Computed values

HSE gives AlIn4P4Sb (space group P1) an atomic volume of 26.1 Å³/atom. SevenNet-l3i5 (machine-learned potential) gives SnGeSi (space group P3m1) an atomic volume of 26.0 Å³/atom. r2SCAN+rVV10 gives Co2Ge2Zr (space group I4/mmm) ((110) plane strained biaxially by -0.8%) an atomic volume of 14.1 Å³/atom. r²SCAN predicts that CaF6NaRb2 (space group Fm-3m) (pressure: 6 GPa) has an atomic volume of 15.4 Å³/atom. GGA-PBEsol predicts that indium phosphide (InP) (space group I4/m) (pressure: 1 GPa) has an atomic volume of 20.8 Å³/atom. In experiments on InP (F-43m) at ambient pressure, the volume is 25.27 Å³/atom (diffraction). GGA-PBEsol gives BeHgP4Si2 (space group I-4) an atomic volume of 18.6 Å³/atom. PET-OMAD-S (machine-learned potential) gives Mg2Hg4Se3S3 (space group P1) an atomic volume of 26.0 Å³/atom. r2SCAN+SOC gives Al2Cu4ScZn (space group P4/mmm) an atomic volume of 13.8 Å³/atom. GGA-PBEsol predicts that C4SiTaTi2 (space group P3m1) (pressure: 4.5 GPa) has an atomic volume of 12.1 Å³/atom. HSE predicts that paramontroseite vanadium dioxide ((001) plane strained biaxially by -1%) has an atomic volume of 10.6 Å³/atom. In experiments on unstrained VO2 (Pnma), the volume is 11.21 Å³/atom (diffraction). PET-OMAD-S (machine-learned potential) gives AgPtY2 (space group Amm2) an atomic volume of 22.4 Å³/atom. r²SCAN gives F6IrSr (space group R-3) (remark: doubtful: it relaxed to a cell whose proportions differ from the given one's by over 8%) an atomic volume of 16.0 Å³/atom.